{"compound": "ordered Hg0.5Zn0.5S0.25Te0.75(010) surface", "space_group": "Cm", "system": "8.7 Å film", "method": "PBEsol", "IP [eV]": 5.3}
{"compound": "AgGaGeSe4", "space_group": "I-4", "system": "neutral silver-site vacancy (V_{Ag}), 56-atom cell", "method": "r²SCAN", "theoretical largest energy gap near the Fermi level [eV]": 1.708, "theoretical E_gap (HOMO-LUMO) [eV]": 0.000, "expt.": "undoped Ag0.5Ga0.5Ge0.5Se2 (alloy, I-42d): band gap = 1.85 eV (optical absorption)"}
{"compound": "TlCrO2Cl2", "space_group": "Pmm2", "method": "r²SCAN", "net magnetization [Bohr magnetons per atom]": 0.5}
{"compound": "LuB12(001) surface", "space_group": "Fm-3m", "system": "7.4 Å film", "method": "rev-vdW-DF2", "theoretical band gap [eV]": 0.0, "expt.": "bulk LuB12 (Fm-3m): band gap = 0 eV (a metal, no gap)"}
{"compound": "HfZrTi4N6", "space_group": "P3m1", "system": "neutral nitrogen-site vacancy (V_{N}) (site 2 of 6), 48-atom cell, from the pure elements", "method": "SOGGA", "remark": "doubtful: it includes the strain energy of another functional's geometry", "formation enthalpy [eV]": 3.2}
{"compound": "ordered Rb0.5K0.5Br0.5I0.5", "space_group": "P4/mmm", "method": "HSE06", "theoretical largest energy gap near the Fermi level [eV]": 5.207, "theoretical E_gap (HOMO-LUMO) [eV]": 5.207}
{"compound": "ordered Si0.5Ge0.25Sn0.25", "space_group": "R-3m", "system": "boron incorporated on the silicon sublattice (B_{Si}) (next to 3 Ge and 1 Sn), 1 in 16", "method": "MS-B86bl", "remark": "doubtful: it includes the strain energy of another functional's geometry", "substitution energy [eV]": 1.2}
{"compound": "ordered Cs2As0.5P2.5", "space_group": "Cm", "method": "r²SCAN", "theoretical band gap [eV]": 1.0}
{"compound": "1T-NbSe2", "space_group": "P-3m1", "system": "Sb substituting for Nb, 1 in 9", "method": "HSE06+D3(BJ)", "N(E) within ~0.4 eV of E_F [states/eV per atom]": 0.300}
{"compound": "B3Si", "space_group": "Imma", "method": "r²SCAN", "theoretical largest energy gap near the Fermi level [eV]": 1.537, "theoretical E_gap (HOMO-LUMO) [eV]": 1.537, "expt.": "band gap = 2.0 eV (diffuse reflectance)"}
{"compound": "AgInSe2", "space_group": "R-3m", "system": "lead incorporated on the indium sublattice (Pb_{In}), 1 in 7", "method": "PBEsol", "substitution energy [eV]": 0.1}
{"compound": "InGeTe3", "space_group": "P-31m", "method": "HSE12", "theoretical band gap [eV]": 1.3}
{"compound": "ordered Sc0.2In0.6Ga0.2N(11-20) surface", "space_group": "R3m", "system": "3.4 Å film", "method": "r²SCAN", "IP [eV]": 4.9}
{"compound": "LaYIrGa(010) surface", "space_group": "Amm2", "system": "6.2 Å film", "method": "r2SCAN+SOC", "surface energy σ [J/m²]": 1.1}
{"compound": "3R-MoTe2", "space_group": "R3m", "method": "rev-vdW-DF2", "reciprocal of the direction-averaged inverse hole effective mass [m0]": 1.524}
{"compound": "Cu4Al(110) surface", "space_group": "I4/m", "system": "12.2 Å film", "method": "r²SCAN", "N(E) within ~0.2 eV of E_F [states/eV per atom]": 0.304}
{"compound": "MgMnIn4Se3S5", "space_group": "Cm", "method": "r²SCAN", "remark": "doubtful: it includes the strain energy of another functional's geometry", "heat of formation [eV/atom]": -0.9}
{"compound": "Pd5NiGeSi2(010) surface", "space_group": "Amm2", "system": "11.3 Å film", "method": "r²SCAN", "surface energy σ [J/m²]": 1.5}
{"compound": "Fe4Ni5PtCu2", "space_group": "I4/mmm", "method": "EAM (force field)", "cell volume per atom [Å³ per atom]": 11}
{"compound": "ramsdellite-type TiO2", "system": "hydrogen incorporated on the oxygen sublattice (H_{O}) (site 2 of 2), 1 in 16", "method": "PBEsol+DMFT", "largest local d moment surviving at long times in the paramagnet [μ_B]": 0.048, "maximum equal-time d-shell moment [μ_B]": 1.131}
{"compound": "NaLiTe", "space_group": "Pnma", "system": "bromine incorporated on the tellurium sublattice (Br_{Te}), 1 in 8", "method": "HSE06", "theoretical largest energy gap near the Fermi level [eV]": 2.559, "theoretical E_gap (HOMO-LUMO) [eV]": 0.000}
{"compound": "Ti3CS", "space_group": "Cmcm", "system": "neutral O interstitial, 30-atom cell", "method": "PBEsol", "N(E) within ~0.4 eV of E_F [states/eV per atom]": 0.454}
{"compound": "Sr2SnS3(100) surface", "space_group": "C2/c", "system": "12.6 Å film", "method": "PBEsol", "electron affinity [eV]": 1.8}
{"compound": "RuNiSi", "system": "(001)-oriented film, about 10 Å thick (on the ordered crystal's own axes), with Co for the outermost Ni", "method": "PBEsol", "N(E) within ~0.2 eV of E_F [states/eV per atom]": 0.909, "spin polarization around the Fermi energy [%]": -23.94, "largest local spin magnetic moment μ_spin [μ_B]": 1.469}
{"compound": "NaHClBr", "space_group": "Cm", "system": "(010) surface, 6.6 Å film", "method": "PBEsol+D3(BJ)", "theoretical direct band gap [eV]": 4.378}
{"compound": "Sr3Al2P4", "space_group": "C2/c", "system": "titanium incorporated on the aluminum sublattice (Ti_{Al}), 25% Ti", "method": "r²SCAN", "total spin moment m_s of the cell [μ_B]": 1, "largest local spin magnetic moment μ_spin [μ_B]": 0.640}
{"compound": "Ba3SrSi8", "space_group": "P-3m1", "method": "LDA", "N(E) within ~0.4 eV of E_F [states/eV per atom]": 0.303, "energy relative to the composition-weighted average of BaSi2 and SrSi2 in their P-3m1 forms [meV atom⁻¹]": 3.159}
{"compound": "HfMoCN", "space_group": "P31m", "system": "Cr substituting for Mo (6-fold site), 16.7% Cr", "method": "v2-sregTM", "N(E) within ~0.4 eV of E_F [states/eV per atom]": 0.441}
{"compound": "ordered HfS0.25Se0.25Te1.5", "space_group": "Pm", "method": "rVV10", "N(E) within ~0.4 eV of E_F [states/eV per atom]": 0.386}
{"compound": "SiTe", "space_group": "R-3m", "system": "2D slab, 1 layer", "method": "r2SCAN+rVV10", "electron work function [eV]": 3.8}
{"compound": "Ba2LaCu5S6", "space_group": "C2/m", "system": "antimony incorporated on the sulfur sublattice (Sb_{S}) (3-fold site), 1 in 12", "method": "PBEsol", "remark": "doubtful: it relaxed to a cell whose proportions differ from the given one's by over 8%", "substitution energy [eV]": 2.1}
{"compound": "TiSiGe(001) surface", "space_group": "P2/c", "system": "6.3 Å film", "method": "r²SCAN", "N(E) within ~0.2 eV of E_F [states/eV per atom]": 0.449}